Simulation summary

With r²SCAN+D3(BJ), we obtain for a neutral Cl self-interstitial (Cl_i) in Mg3ICl5 [P31m] (relative to the pure elements, supercell of 27 atoms) a formation energy of 1.6 eV.
With GGA-PBEsol, we obtain for ScInN2 [R-3m] an a-axis lattice constant of 3.248 Å and a lattice parameter c of 15.55 Å.
With revPBE, we obtain for the (100) surface of ZnSiO3 [C2/m] (10.0 Å film) an ionization energy of 6.2 eV.
Calculations on BP [P6_3/mmc] with HSE06 yield a calculated band-gap energy of 0.4 eV. Experimentally, BP (F-43m) has a band gap of 2.0 eV (300 K).
Calculations on CaZn3Cu2 [Cmmm] with LDA (remark: doubtful: it includes the strain energy of another functional's geometry) yield an enthalpy of formation of -0.2 eV per atom.
Calculations on the (11-20) surface of InAlPSb [R3m] (6.5 Å film) with PBE+D3(BJ) yield an ionization energy of 5.1 eV.
With r²SCAN, we obtain for Al on the Ga site (Al_Ga) in PtHg2GaPb2 [R-3m] (1 of 4 replaced) (remark: doubtful: it includes the strain energy of another functional's geometry) a substitution energy of 0.1 eV.
Calculations on the CuAlTe2 (110) surface [I-42d] (4.2 Å slab) with GGA-PBEsol yield a calculated lowest direct bandgap of 1.802 eV. As measured, bulk CuAlTe2 (I-42d) has a band gap of 2.06 eV.